DFT results

Q: What does r²SCAN give for Hf3Nb3Sn2 (R32) (remark: the magnetic order is undecided)?
A: The magnetic moment is 0.0 μB/atom.

Task: estimate the r²SCAN result for orthorhombic Ca2Au3As (Fmmm).
Answer: shear modulus 19 GPa and Young's modulus 51 GPa

Task: estimate the r²SCAN result for hexagonal Ta2Mn3Si (P63/mmc).
Answer: density 11.39 g/cm³, energy above competing phases -14 meV/atom, cohesive energy 5.37 eV/atom and states at Fermi level 0.74 per eV per atom

Task: estimate the r²SCAN result for Ti2Ga (P63/mmc).
Answer: magnetic moment 0.2 μB/atom

Task: estimate the HSE06 result for Cu2MgSiTe4 (I-42m).
Answer: calculated least direct gap 1.67 eV, calculated band gap with spin-orbit coupling 1.43 eV, density 5.11 g/cm³ and energy above competing phases -2 meV/atom

Task: estimate the PET-MAD result for monoclinic LuWO4 (010) (P2/c).
Answer: adsorption energy of whole H2O by a learned potential, which relaxed the structures -1.01 eV

Q: What does r²SCAN give for the (010) surface of Ca3Ga3Si2 (Cmcm)?
A: The work function is 2.5 eV.

Task: estimate the r²SCAN result for monoclinic Na2In2SiS6 (Cc).
Answer: magnetic moment 0.0 μB/atom

Experiment gives ZrAs (P63/mmc) a volume of 20.16 Å³/atom (diffraction).
Task: estimate the r²SCAN result for ZrAs (P213).
Answer: volume 19 Å³/atom

Task: estimate the r2SCAN+rVV10 result for orthorhombic Mg2Pt5Si3 (Cmc21).
Answer: bulk modulus 170 GPa

Q: What does r2SCAN+rVV10 give for orthorhombic Ca2PbO4 (Pbam)?
A: The shear modulus is 61 GPa and the Young's modulus is 156 GPa.

Q: What does r2SCAN+rVV10 give for a neutral Te monovacancy in tetragonal CuIn2AsTe2 (I-4m2) (Te-rich)?
A: The formation energy is 2.2 eV.

Task: estimate the r2SCAN+rVV10 result for tetragonal Nb5Se2 (I4/mmm).
Answer: volume 19 Å³/atom

Task: estimate the r²SCAN result for MoZn7Ge8As12P4 (P1).
Answer: shear modulus 44 GPa and Young's modulus 110 GPa

Task: estimate the r2SCAN+U result for tetragonal Fe2Ge3O8 (P43212).
Answer: magnetic moment 0.0 μB/atom

Q: What does HSE06+D3 give for tetragonal Cd5OS4 (I-4)?
A: The magnetic moment is 0.0 μB/atom.

Task: estimate the r2SCAN+rVV10 result for the (110) surface of LiPN2 (I-42d).
Answer: ionization potential 6.3 eV

Experimentally, GeTe (R3m) has an electron affinity of 4.2 eV (2e+20 carriers per cm³, from Al-Al2O3-GeTe junction, tunnelling).
Q: What does band alignment in G0W0 (on r2SCAN's bands) give for orthorhombic GeTe (100) (Pnma)?
A: The ionisation energy by G0W0 is 5.04 eV, the electron affinity by G0W0 is 4.26 eV, the margin for making hydrogen at pH 7 by G0W0 is -0.24 eV, the margin for making oxygen at pH 7 by G0W0 is -0.21 eV and the limiting margin for splitting neutral water by G0W0 at the most stable face is -0.24 eV.

Task: estimate the r²SCAN result for trigonal Sr9Sn3O2 (01-11) (P-3m1) (remark: perhaps lowered by a distortion).
Answer: surface energy 0.7 J/m2

Task: estimate the r²SCAN result for AgAlSnS4 (I-4).
Answer: formation energy -0.7 eV/atom

Q: What does vdW-DF-cx give for PrBi2O4Cl (P4/mmm)?
A: The formation energy is -2.1 eV/atom.

Task: estimate the PBEsol result for tetragonal La8Hf15FeIr16 (P-4m2).
Answer: shear modulus 33 GPa and Young's modulus 92 GPa

Task: estimate the r²SCAN result for a neutral Ta monovacancy in orthorhombic TaRuSi (Ima2).
Answer: change of the net moment by a vacancy 0.00 μB

Q: What does r2SCAN+rVV10 give for rhombohedral Pb4Bi2S7 (R-3m)?
A: The density is 7.19 g/cm³, the energy above competing phases is 18 meV/atom and the cohesive energy is 3.57 eV/atom.